First-principles data

PdNiSi2 (Pmn21, no. 31) by PBEsol -> lattice parameter a 3.388 Å, unit-cell parameter b 5.368 Å, cell length c 5.825 Å, mass density 6.939 g/cm³, average nearest-neighbor distance 2.332 Å, minimum nearest-neighbour distance 2.330 Å
TaW3Si8 (Fmmm, no. 69), Ga_Si (next to 5 Si and 5 W), on 1 of 16 sublattice sites by PBE -> lattice parameter a 6.486 Å, unit-cell parameter b 6.498 Å, cell length c 15.99 Å, mean distance between the dopant and its 10 nearest neighbours 2.674 Å, per-atom volume change ΔV/V0 0.830 %
WO3 (tungsten trioxide) (P4/nmm, no. 129), Cl_O (next to 1 W), on 1 of 24 sublattice sites by PBE -> lattice parameter a 5.332 Å, cell length c 4.263 Å, average distance from the dopant atom to the nearest neighboring atom 2.377 Å, per-atom volume change ΔV/V0 5.647 %
SnGe3 (Pmn21, no. 31) by r²SCAN -> lattice parameter a 4.165 Å, unit-cell parameter b 13.68 Å, cell length c 7.219 Å
LaSi2TaO8 (I-4m2) by PBEsol -> lattice parameter a 6.866 Å, cell length c 5.977 Å, mass density 5.940 g/cm³, average nearest-neighbor distance 1.743 Å, minimum nearest-neighbour distance 1.632 Å
MnFeCo3Ni3 (P-4m2), Cu substituting for Co (next to 4 Co, 4 Fe and 4 Ni), 16.7% Cu by PBEsol -> lattice parameter a 3.529 Å, cell length c 6.880 Å, mean distance between the dopant and its 12 nearest neighbours 2.466 Å, per-atom volume change ΔV/V0 1.036 %
In4SbP3 (P-43m, no. 215), S_P, on 1 of 12 sublattice sites by r²SCAN -> lattice parameter a 6.083 Å, mean distance between the dopant and its 4 nearest neighbours 2.678 Å, per-atom volume change ΔV/V0 0.767 %
YTaO4 (yttrium tantalate) (P21, no. 4) by PBE -> lattice parameter a 5.199 Å, unit-cell parameter b 5.219 Å, cell length c 5.427 Å
trigonal tellurium, Sb_Te, 1.85% Sb doping by PBEsol -> lattice parameter a 4.330 Å, cell length c 5.910 Å, mean distance between the dopant and its 2 nearest neighbours 2.921 Å, per-atom volume change ΔV/V0 -0.192 %
zinc-blende ZnS (F-43m, no. 216) by PBEsol -> lattice parameter a 5.352 Å, mass density 4.221 g/cm³, average nearest-neighbor distance 2.318 Å, average distance from Zn to its 4 nearest neighbors 2.318 Å [measured: a = 5.409 Å (sphalerite (zinc blende)), density 4.08 g/cm³ (zincblende, theoretical (fully dense))]
Ag3Cu4Al3 (P3m1, no. 156) by r²SCAN -> lattice parameter a 2.801 Å, cell length c 21.21 Å
Ni3Zn2Sn2 (C2/m) by PBEsol -> lattice parameter a 11.83 Å, unit-cell parameter b 3.984 Å, cell length c 4.890 Å, mass density 8.142 g/cm³, average nearest-neighbor distance 2.461 Å, conventional unit cell angle β 105.6 deg